First-principles data

r²SCAN run on monoclinic Al₂InScCu₄S₄Se₄ (C2), +1% (100) biaxial strain finished: elastic strain energy = 1.339 meV per atom, mean in-plane normal stress in the tension-positive convention = 1.147 GPa
GGA-PBEsol run on hexagonal uranium arsenide (UAs) (P6₃/mmc), starting model isostructural with NiAs finished: E_form = -0.4 eV per atom [experiment: UAs (Fm-3m): formation enthalpy = -234.3 kJ/mol (298.15 K, National Bureau of Standards selected thermochemical value)]
r²SCAN run on V10Si6C (P-31m) finished: volume per atom = 12 Å^3/atom
N12 run on hexagonal PtLa₂As₂ (P6₃/mmc) finished: E_form = -1.4 eV per atom
MACE-MPA-0 (machine-learned potential) run on CoSn (C2/m) finished: B0 = 133 GPa
r²SCAN run on orthorhombic AgCoW₂ (Pmm2), external pressure of 4 GPa finished: electronic density of states near the Fermi level (within about 0.2 eV) = 0.759 states/eV per atom, average vF = 3.437 10⁵ m/s
GGA-PBEsol run on Fe3Co2Al3 (R3m), at 6 GPa finished: lattice parameter a = 3.936 angstrom, unit cell dimension c = 19.35 angstrom, crystallographic density Dx = 7.028 g cm⁻³, mean NN distance = 2.388 angstrom, minimum first-shell distance around Al = 2.378 angstrom, first-shell Al bond distance (max.) = 2.790 angstrom
LDA run on monoclinic Al₃Ga₅As₈ (Cm), external pressure of 4 GPa finished: theoretical Eg^dir = 1.026 eV
r²SCAN run on hexagonal Fe₆PtCo (P6̄m2) (remark: not the ground state) finished: electronic density of states near the Fermi level (within about 0.2 eV) = 0.610 states/eV per atom, electron spin polarization in an energy window around EF = -56.04 %, maximum site-projected spin moment = 3.013 μB
GFN1-xTB (tight binding) run on NiSi2 (Fm-3m), -1.5% biaxial strain in the (001) plane finished: elastic strain energy = -0.118 meV per atom, mean in-plane normal stress in the tension-positive convention = 0.178 GPa
r²SCAN run on tetragonal Sn₂ZnNi₉ (P4/mmm) finished: net spin moment = 0.2 μ_B/atom
HSE run on cubic NaCs₂SbBr₆ (Fm3̄m) finished: volume per atom = 37 Å^3/atom
LDA run on orthorhombic ZnSn₅Se₅Te (Pmm2) finished: volume per atom = 26 Å^3/atom
MACE-MPA-0 (machine-learned potential) run on Nb2Co2GaSb (I-42d) finished: E_form = -0.3 eV per atom
B3LYP run on tetragonal Zn₄O₃S (I4̄2m), +1.6% [110] uniaxial strain finished: theoretical Eg^dir = 2.615 eV
r²SCAN run on trigonal AlNiCu (P3m1) finished: theoretical energy band gap = 0.0 eV
LDA run on tetragonal AlCoFe₂C (P4/mmm) (remark: doubtful) finished: volume per atom = 10 Å^3/atom
MACE-MPA-0 (machine-learned potential) run on monoclinic RuMnSi₂ (P2₁) finished: isotropic shear modulus μ (Hill approximation) = 122.3 GPa, VRH-averaged elastic modulus E = 302.0 GPa, Poisson's ratio (Hill) = 0.234, speed of sound (longitudinal, polycrystalline) = 7.076 km s⁻¹, vt (polycrystal) = 4.169 km s⁻¹, θD^el = 592.5 K
PET-OMAD-S (machine-learned potential) run on tetragonal MgPb₂SSe₂ (I4mm) finished: isotropic shear modulus μ (Hill approximation) = 18.07 GPa, VRH-averaged elastic modulus E = 48.36 GPa, c11 = 82.59 GPa, c12 = 50.06 GPa, c13 = 17.48 GPa, c33 = 112.6 GPa
GLLB-SC run on tetragonal Be₂SSe (I4̄2d), -2% (100) biaxial strain finished: theoretical Eg^dir = 4.159 eV
r²SCAN run on tetragonal Ga₄ZnHg₃Sr₂ (P4̄m2) finished: E_form = -0.4 eV per atom
SCAN+rVV10 run on Mo2RhPt (Cmmm), +6.75% shear strain between [100] and [010] finished: electronic density of states near the Fermi level (within about 0.2 eV) = 0.607 states/eV per atom, average vF = 5.284 10⁵ m/s, elastic strain energy = 43.12 meV per atom, shear component of the stress tensor = 14.12 GPa
PBEsol+DMFT run on L12 Pt₃Co, -0.75% [110] uniaxial strain finished: largest lasting magnetic moment of any d shell in the paramagnetic regime = 1.729 μB, maximum instantaneous local moment of a d shell = 1.964 μB, quasiparticle mass renormalization = 3.865
r²SCAN run on tetragonal Cr₄BC (P4/mbm) finished: theoretical energy band gap = 0.0 eV
LDA run on rhombohedral TlOsCl₆ (R3̄m) finished: maximum site-projected spin moment = 1.504 μB
GGA-PBEsol run on rhombohedral GaBP₂ (R3m) finished: B0 = 112 GPa
GGA-PBEsol run on tetragonal In₃Ni₂Mn (P4/mmm), external pressure of 6 GPa finished: net spin moment = 0.0 μ_B/atom
HSE run on rhombohedral Ru₃Ti₂Zr₂N₇ (R3m), -1% (0001) biaxial strain finished: electronic density of states near the Fermi level (within about 0.4 eV) = 0.132 states/eV per atom, elastic strain energy = 4.244 meV per atom, mean in-plane normal stress in the tension-positive convention = -6.564 GPa
mBJ run on tetragonal AgBaPTe₄ (I4̄) finished: me* = 1.78 m0
r²SCAN run on trigonal RaAs₂O₆ (P3̄1m) finished: me* = 0.41 m0
HSE run on cubic AlScBr₆ (Fm3̄m) (remark: doubtful) finished: directional harmonic mean hole mass ⟨1/mh*⟩⁻¹ = 0.975 m0
GGA-PBEsol run on tetragonal Al₁₂AuPtSr₂ (I4/mmm) finished: theoretical energy band gap = 0.0 eV